Simulation summary

At the PBEsol level, the (100) monoclinic KCu3S2 surface in #12 (19.8 Å film) shows an EA of 3.14 eV.
According to r2SCAN, a neutral nickel-on-platinum antisite defect (NiPt) in tetragonal Fe6PtNi in #123 (32-atom cell) has a density of electronic states g(E) within roughly 0.4 eV on either side of the Fermi level of 0.682 states/eV per atom, a near-EF spin polarization of -62.19 %, a cell spin magnetic moment of 72.99 Bohr magnetons and a maximum atom-resolved spin moment of 2.977 Bohr magnetons.
According to LDA, a neutral native gallium interstitial (Ga_{i}) in rhombohedral InGaPAs in #160 (under +1.5% of biaxial strain in the (0001) plane (on the ordered crystal's own axes), 28-atom cell, from the pure elements) has a formation energy of 2.13 eV.
According to WC, orthorhombic SrIn2S4 in #66 has a calculated bandgap energy of 2.04 eV.
At the MACE-MPA-0 (machine-learned potential) level, a neutral gallium vacancy defect (VGa) in a sheet of InGaSe2 (32-atom cell, from the pure elements) shows a formation energy of 1.89 eV.
According to PBEsol+D3, substitutional bismuth on the copper site (BiCu) in a sheet of CuO (5.56% Bi) has a density of electronic states g(E) within roughly 0.4 eV on either side of the Fermi level of 0.401 states/eV per atom.
At the PBEsol level, trigonal Ta2C in #162 shows a compression modulus of 285 GPa.
According to HSE06, MgCdZnO3 in P-3m1 has a calculated largest eigenvalue gap in the neighborhood of the Fermi level of 1.966 eV and a calculated HOMO-LUMO energy gap ΔEHL of 1.966 eV.
At the r2SCAN level, monoclinic Zn2Ge2As3P in #5 shows a conduction-band effective mass of 0.06 m0.
At the LDA level, orthorhombic Ag3Sb in #25 shows a density of electronic states g(E) within roughly 0.4 eV on either side of the Fermi level of 0.302 states/eV per atom.
At the mBJ level, rhombohedral CsKGe2I6 in #160 shows a conduction-band effective mass of 0.33 m0.
At the PBE0 level, a neutral tungsten vacancy defect (VW) in hexagonal WSe2 in #194 (under -4.5% of biaxial strain in the (0001) plane, 24-atom cell) (remark: doubtful: the result may have an error that comes from the set-up or the analysis) shows a calculated HOMO-LUMO energy gap ΔEHL of 0.000 eV.
According to LDA, a neutral hydrogen interstitial (H_{i}) in hexagonal MoVS4 in #187 (24-atom cell) has a density of electronic states g(E) within roughly 0.4 eV on either side of the Fermi level of 0.278 states/eV per atom.
At the r2SCAN level, a neutral native niobium interstitial (Nb_{i}) in hexagonal GaNbC2 in #186 (32-atom cell, from the pure elements) (remark: doubtful: it includes the strain energy of another functional's geometry) shows a formation energy of 1.06 eV.
According to HSE06@PBE, the (10-10) ZnO surface (8.4 Å film) has a VBM depth below vacuum of 7.34 eV. When it is measured, the ionisation energy is 8 eV ((10-10) face).
At the r2SCAN level, the (100) tetragonal CoCu2 surface in #139 (3.7 Å film) shows a WF of 4.43 eV.
According to PBEsol, substitutional lithium on the copper site (LiCu) in orthorhombic WCuAl4 in #67 (1 in 6) has a density of electronic states g(E) within roughly 0.4 eV on either side of the Fermi level of 0.442 states/eV per atom.
According to SCAN, substitutional chlorine on the oxygen site (ClO) (site 1 of 2) in tetragonal CaPbMo2O8 in #82 (12.5% Cl) has a calculated largest eigenvalue gap in the neighborhood of the Fermi level of 1.856 eV and a calculated HOMO-LUMO energy gap ΔEHL of 0.785 eV.
According to SCC-DFTB (tight binding), Ag in R-3m has an average volume per atom of 19.3 Å3/atom. As measured, Ag (Fm-3m) has a volume of 17.05 Å³/atom (293 K, diffraction).
At the revTPSS level, the (11-20) trigonal Cd2PI surface in #156 (10.9 Å film) (remark: doubtful: it includes the strain energy of another functional's geometry) shows a γ_surf of 0.19 J/m2.
At the PET-OMat-S (machine-learned potential) level, hexagonal Rh3Cu2Pd in #189 shows an average volume per atom of 13.7 Å3/atom.
According to HSE06@PBE, the (11-20) surface of HfSiC2 in P3m1 (5.0 Å film) has an EA of 2.84 eV.
At the PBE level, a film, in (11-20) orientation, of ZrWC2 (about 9 Å thick (on the ordered crystal's own axes), with V for the outermost W) shows a WF of 3.03 eV.
At the PBE+D3(BJ) level, Si3Ge3N8 in R-3m (remark: doubtful: it includes the strain energy of another functional's geometry) shows a heat of formation of -0.64 eV atom⁻¹.